Simulation summary

Crystal & Space group & System & experiment & Theory & Remark & Result \\
\hline
InAlNSb & No. 156 & - & - & r2SCAN+SOC & - & calculated E_gap 0.00 eV \\
rhombohedral germanium monotelluride & - & (11-20) face, t_film = 8.3 Å & bulk GeTe (R3m): optical gap = 0.8 eV (crystalline, approximate absorption edge, probably Burstein-shifted above the true gap) & HSE06@PBE & - & calculated E_gap 0.88 eV \\
NbWSe4 & C2/m & sheet, 2 layers & - & PBE+D3(BJ) & - & E_vac − EF 5.39 eV \\
Be2ZnCd3Te6 & No. 1 & neutral missing tellurium atom (VTe) (site 4 of 6), relative to the pure elements, supercell of 36 atoms & - & DFT (PBEsol) & - & E_form 2.91 eV \\
CrOCl & - & neutral Cl vacancy in a sheet, 24-atom cell & - & DFT (PBEsol) & doubtful & EA 4.89 eV \\
FeGa3 & P42/mnm & (001) surface, 6.6 Å film & - & DFT (PBE) & doubtful & E_vac − EF 4.25 eV \\
LuOs2Si2 & No. 139 & (100) face, t_film = 6.2 Å & - & DFT (PBE) & doubtful: it includes the strain energy of another functional's geometry & surface energy per unit area 2.43 J/m2 \\
Ta2NbGe4Si2 & No. 21 & (001) face, t_film = 6.7 Å & - & DFT (PBE) & - & average DOS within approximately ±0.2 eV of the Fermi level 1.048 states/eV per atom \\
BaCd2P2 & P-3m1 & (10-11) surface, 6.9 Å film & bulk BaCd2P2 (P-3m1): band gap = 1.46 eV (powder, photoluminescence) & PBE0@PBE & - & calculated direct band gap 2.329 eV \\
Ta2NbSi6 & C222 & neutral Nb vacancy, 36-atom cell, from the pure elements & - & DFT (PBEsol) & - & E_form 3.93 eV \\
Ta2NbWO6 & Cm & - & - & DFT (PBEsol) & - & average DOS within approximately ±0.4 eV of the Fermi level 0.280 states/eV per atom; alloy formation enthalpy from the Cm parent compounds TaNbO3 and TaWO3 -0.746 meV/atom \\
In2SeS & No. 164 & nanosheet, 3 layers thick & - & DFT (PBE) & doubtful & EA 5.02 eV \\